Computed values

## Mg3ZnO4 (P4/mmm), (110) surface, 10.6 Å film
r2SCAN meta-GGA results
valence band maximum below the vacuum level: 4.94 eV

## orthorhombic O3PdSr2 (Immm), (001) surface, 19.1 Å thick film
rev-vdW-DF2 results
valence band maximum below the vacuum level: 3.06 eV

## orthorhombic As2Ge2O (Cmc21)
MACE-MPA-0 (machine-learned potential) results
cell volume per atom: 22.4 Å³ per atom

## Zn2SeTe (Cm), neutral Se-on-Te antisite, under -1.5% of biaxial strain in the (11-20) plane, 32-atom cell, from the pure elements
MACE-MPA-0 (machine-learned potential) results
defect formation energy: -0.60 eV

## cubic MgTe (Fm-3m), (110) surface, 4.2 Å thick film
r2SCAN meta-GGA results
mean NN distance: 2.719 angstrom
film thickness (nucleus to nucleus): 2.615 angstrom
min. internuclear distance: 2.719 angstrom

## monoclinic MgMnO2 (C2/m), Fe_Mn defect, 1/8 substitution
GGA-PBEsol results
energy of substitution: 0.92 eV

## monoclinic BiSb3Se2Te4 (Cm), 2D sheet, 1-layer slab
PBEsol+D3(BJ) results
CBM depth below vacuum: 4.37 eV

## WMo2S6 (Cm), sheet, 2 layers
PBE+D3(BJ) results
remark: doubtful
CBM depth below vacuum: 4.14 eV

## tetragonal AlAs3In2 (I-4m2), (100) surface, 10.5 Å thick film
optB88-vdW results
remark: doubtful: it includes the strain energy of another functional's geometry
surface energy: 0.71 J/m^2

## rhombohedral Au3NbS3Se (R3m)
PW91 results
orientationally averaged effective hole mass (harmonic average): 0.506 m_e

## cubic Al2Y (Fd-3m), neutral V_Al defect, 24 atoms/cell
GGA-PBEsol results
electronic density of states near the Fermi level (within about 0.4 eV): 0.625 states/eV per atom

## trigonal ordered Cd0.5Zn0.5S (P3m1), neutral V_Cd defect (site 3 of 4), 48-atom supercell, referenced to the pure elements
PET-OMat-S (machine-learned potential) results
defect formation energy: 3.36 eV

## trigonal As2In3N (P3m1), C_N defect, 1/4 substitution
GGA-PBEsol results
energy of substitution: 1.76 eV

## α-Sn (Fd-3m), (001) surface, H-capped slab of thickness 10.0 Å
GGA-PBE results
surface energy referenced to the bulk and molecular H2: 0.649 J/m^2

## graphite (C) (P63/mmc), 2D sheet, layer count 3
rev-vdW-DF2 results
remark: doubtful
vacuum work function: 4.47 eV
lab value: C (graphene, P63/mmc): work function = 4.34 eV (monolayer, film)

## orthorhombic MoNbSi6W (Fmm2), neutral O_i defect, 27-atom supercell, referenced to the pure elements
r2SCAN meta-GGA results
defect formation energy: 0.98 eV

## zinc-blende Si0.5Ge0.5, neutral V_Ge defect, 54 atoms/cell
r2SCAN meta-GGA results
average outward displacement of the defect's nearest neighbors: -0.167 angstrom
maximum host-atom displacement: 0.167 angstrom

## TaNbC2 (P-6m2), (11-20) surface, 6.1 Å film
PET-OMAD-S (machine-learned potential) results
surface energy: 2.56 J/m^2

## rhombohedral Cd2MgS5Zn2 (R3m), Te_S defect (site 2 of 5), 1/20 substitution
SevenNet-l3i5 (machine-learned potential) results
energy of substitution: 1.47 eV

## orthorhombic O5Ta2 (Cmmm), (010) surface, 13.0 Å thick film
DFT-LDA results
valence band maximum below the vacuum level: 5.91 eV

## orthorhombic CuMgP (Pnma), (100) surface, 6.5 Å thick film
GGA-PBEsol results
surface energy: 1.03 J/m^2

## tetragonal AuGeSc (P4/nmm), (100) surface, 9.5 Å thick film
GGA-PBE results
electronic density of states near the Fermi level (within about 0.2 eV): 0.388 states/eV per atom

## monoclinic MnPS3 (C2/m)
rev-vdW-DF2 results
unit-cell parameter a: 5.995 angstrom
b lattice parameter: 10.40 angstrom
c-axis lattice parameter: 6.695 angstrom
lab value: a = 6.08 Å (on the paper's own axes)

## 4H-S2Sn, P_S defect (site 2 of 2), 1/16 substitution
PBE+D3(BJ) results
unit-cell parameter a: 3.698 angstrom
c-axis lattice parameter: 11.17 angstrom
average distance from the dopant site to its 3 nearest neighbors: 2.589 angstrom
per-atom volume change ΔV/V0: -2.411 %

## trigonal Ba3Nb2O9Sr (P-3m1)
GGA-PBE results
ΔEf: -2.90 eV/atom

## WMo2AlN4 (P1), S substituting for N (next to 1 Mo and 2 W), 1 in 12
r2SCAN meta-GGA results
remark: doubtful: it includes the strain energy of another functional's geometry
energy of substitution: -1.09 eV

## orthorhombic CGeSi4 (Imm2), (010) surface, 5.4 Å thick film
GGA-PBEsol results
mean NN distance: 2.141 angstrom
film thickness (nucleus to nucleus): 4.548 angstrom
min. internuclear distance: 1.879 angstrom

## BiTeI (P63mc), sheet, 2 layers
PBEsol+D3 results
me*: 0.29 m_e

## tetragonal ordered Ga0.875Al0.125P (P-4m2)
GGA-PBEsol results
unit-cell parameter a: 3.850 angstrom
c-axis lattice parameter: 21.76 angstrom

## B20 NiSi (P213), Fe_Ni defect, 1/16 substitution
GGA-PBEsol results
energy of substitution: -0.79 eV

## trigonal CdMn3Te4 (P-3m1)
GGA-PBE results
remark: not the ground state
electronic density of states near the Fermi level (within about 0.2 eV): 0.568 states/eV per atom
spin polarization near EF: 17.99 %
Hill shear modulus: 13.97 GPa
VRH Young's modulus: 38.29 GPa
C11: 73.47 GPa
C12: 40.69 GPa

## hexagonal CrMo3N4 (P-6m2), (11-20) surface, 7.0 Å thick film
PET-OMat-S (machine-learned potential) results
surface energy: 2.08 J/m^2